Crystal  Space group  Theory  Remark  Formation energy [eV/atom]  observed
SmK₃As₂S₈  C2/c  HSEsol  -  -1.04  -
uvarovite garnet Cr₂Ca₃Si₃O₁₂  -  PBE+U  -  -3.09  formation enthalpy = -6034.6 kJ/mol, or -3.1272 eV/atom (uvarovite, 298 K)
B2 ruthenium aluminide  -  MACE-MPA-0 (a learned potential that was trained on PBE), at its own relaxed structure and not DFT's  -  -0.67  formation enthalpy = -124.1 kJ/mol (powder, direct synthesis calorimetry)
Nd2Zr2O7  Fd-3m  r2SCANh  -  -3.79  formation enthalpy = -967.24 kcal/mol (298 K)
rock salt tin telluride  -  B3LYP  -  -0.23  formation enthalpy = -61 kJ/mol (cubic)
strontium copper oxychloride (Sr₂CuO₂Cl₂)  I4/mmm  HSE06+D3  -  -2.35  -
TlBiTe2  R-3m  r2SCAN+rVV10, corrected for spin-orbit coupling  -  -0.26  -
demicheleite-(I) (BiSI)  Pnma  B3LYP  it relaxed far from the starting structure  -0.42  formation enthalpy = -116.3 kJ/mol, or -0.4018 eV/atom (powder, 298 K, decomposition pressure measurements)
defect chalcopyrite mercury indium selenide  -  MS2  -  -0.43  -
Re₄Si₇  Cm  r2SCAN+D3  -  -0.47  -
rock salt barium oxide  -  PBEsol  -  -2.60  formation enthalpy = -2.892 eV/atom (rock-salt, 298 K)
calcium fluoride (CaF₂)  Fm-3m  r2SCAN0  -  -4.33  formation enthalpy = -1219.6 kJ/mol
V₄Ag₁₁KO₁₆  Pbca  r2SCAN  -  -1.36  -
tugarinovite (molybdenum dioxide)  -  PBE  -  -1.92  formation enthalpy = -587.9 kJ/mol (monoclinic, 298 K)
orthorhombic iridium monosilicide  -  PET-MAD (a learned potential that was trained on r2SCAN), at its own relaxed structure and not DFT's  -  -0.74  formation enthalpy = -134 kJ/mol (298 K)
Mg₃SrSiN₄  I4₁/a  BEEF-vdW  -  -0.96  -